Calculated properties

| crystal | space group | system | experimental value | theory | remark | result |
|---|---|---|---|---|---|---|
| In2Ga2AsSb3 | Pm | P substituting for Sb (site 3 of 3), 1 in 12 | - | PBEsol0 | - | calculated widest gap in the density of states around EF 0.519 eV; calculated occupied-unoccupied gap 0.519 eV |
| BiSbTe | Pnma | neutral Bi vacancy, 24-atom cell | - | hybrid DFT (HSE06) | - | calculated widest gap in the density of states around EF 0.538 eV; calculated occupied-unoccupied gap 0.000 eV |
| AlZn5SeTe5 | P1, #1 | close pair | - | DFT (r2SCAN) | - | calculated widest gap in the density of states around EF 1.264 eV; calculated occupied-unoccupied gap 1.264 eV |
| triclinic copper tungstate | - | substitutional Ir impurity at the W site, 1 in 4 | undoped CuWO4 (P-1): band gap = 2.3 eV | hybrid DFT (HSE06) | not the ground state; doubtful | calculated widest gap in the density of states around EF 1.763 eV; calculated occupied-unoccupied gap 1.763 eV; total spin moment per cell 3 μB; largest single-site spin moment (m_max) 0.775 μB |
| wolframite-type ScNbO4 | P2/c | - | band gap = 4.8 eV (monoclinic wolframite-type, powder, UV-vis diffuse reflectance) | HISS | - | calculated widest gap in the density of states around EF 5.968 eV; calculated occupied-unoccupied gap 5.968 eV |
| scandium(III) sulfide (Sc2S3) | Fddd, #70 | substitutional Co impurity at the Sc site (site 2 of 2), 1 in 16 | undoped Sc2S3 (Fddd): band gap = 2.53 eV (powder, diffuse reflection spectroscopy) | B1WC | - | calculated widest gap in the density of states around EF 1.587 eV; calculated occupied-unoccupied gap 1.587 eV |
| MgAgCl3 | P-31m | - | - | DFT (PBEsol) | - | calculated widest gap in the density of states around EF 3.129 eV; calculated occupied-unoccupied gap 3.129 eV |
| MgNbOsGa | F-43m, #216 | - | - | HISS | - | calculated widest gap in the density of states around EF 1.189 eV; calculated occupied-unoccupied gap 1.189 eV |
| tungsten dinitride (WN2) | Fd-3m, #227 | substitutional P impurity at the N site, 1 in 16 | - | r²SCAN+D3(BJ) | - | calculated widest gap in the density of states around EF 0.322 eV; calculated occupied-unoccupied gap 0.322 eV |
| gallium(II) sulfide (GaS) | R-3m, #166 | - | GaS (3-layer polytype, R-3m): band gap = 2.55 eV (film, room-temperature photoluminescence) | hybrid DFT (HSE06) | - | calculated widest gap in the density of states around EF 2.115 eV; calculated occupied-unoccupied gap 2.115 eV |
| Bi3TaO7 | C2221, #20 | substitutional W impurity at the Ta site, 1 in 4 | - | hybrid DFT (HSE06) | - | calculated widest gap in the density of states around EF 1.826 eV; calculated occupied-unoccupied gap 1.242 eV; total spin moment per cell 1 μB |
| Mg2GeSi2O8 | C2/m | neutral Ge-on-Si antisite, 26-atom cell | - | HLE17 | - | calculated widest gap in the density of states around EF 3.491 eV; calculated occupied-unoccupied gap 3.491 eV |
| GeSiC2 | R3m | - | - | PBE0@PBE | - | calculated widest gap in the density of states around EF 1.740 eV; calculated occupied-unoccupied gap 1.740 eV |
| BeGePAs | I212121, #24 | neutral Ge antisite on the P site, 64-atom cell | - | DFT (LDA) | - | calculated widest gap in the density of states around EF 0.490 eV; calculated occupied-unoccupied gap 0.000 eV |
| weberite calcium pyroantimonate | - | substitutional Sn impurity at the Sb site (site 1 of 2), 1 in 8 | Ca2Sb2O7 (Imma): optical gap = 4.5 eV (from a Tauc plot, at an unstated temperature, by diffuse reflectance, on a powder) | M06-2X | - | calculated widest gap in the density of states around EF 3.561 eV; total spin moment per cell 1 μB; largest single-site spin moment (m_max) 0.408 μB |
| tungsten trioxide (WO3) | P-421m, #113 | - | WO3 (phase not stated): band gap = 2.6 eV (direct) | DSH | - | calculated widest gap in the density of states around EF 3.287 eV; calculated occupied-unoccupied gap 3.287 eV |
| Mg5SbZn3S9 | P1, #1 | far pair | - | hybrid DFT (HSE06) | - | calculated widest gap in the density of states around EF 1.365 eV; calculated occupied-unoccupied gap 1.365 eV |
| HfTiSe4 | Imma, #74 | - | - | r²SCANh | - | calculated widest gap in the density of states around EF 0.280 eV; calculated occupied-unoccupied gap 0.280 eV |
| In5AlSb6 | P-4m2, #115 | - | - | r²SCANh+SOC | - | calculated widest gap in the density of states around EF 0.473 eV; calculated occupied-unoccupied gap 0.473 eV |
| Ga3Al3P4As2 | Cm, #8 | - | - | DD-RSH-CAM | - | calculated widest gap in the density of states around EF 2.250 eV; calculated occupied-unoccupied gap 2.250 eV |
| Sn3Ge2SiN8 | Cm, #8 | neutral N vacancy defect (site 6 of 6), 28-atom cell | - | hybrid DFT (HSE06) | - | calculated widest gap in the density of states around EF 0.773 eV; calculated occupied-unoccupied gap 0.000 eV |
| AgZn2AlTe4 | I-42m | In substituting for Al, 1 in 4 | - | DFT (LDA) | - | calculated widest gap in the density of states around EF 0.763 eV; calculated occupied-unoccupied gap 0.763 eV |
| Cd3ZnS4 | Amm2, #38 | neutral S vacancy defect (next to 2 Cd and 2 Zn), 32-atom cell | - | hybrid DFT (HSE06) | - | calculated widest gap in the density of states around EF 1.824 eV; calculated occupied-unoccupied gap 1.824 eV |
| Ti2Ru3Sb2 | R3m, #160 | substitutional As impurity at the Sb site (11-fold site), 1 in 14 | - | B3LYP | - | calculated widest gap in the density of states around EF 1.478 eV; calculated occupied-unoccupied gap 1.478 eV |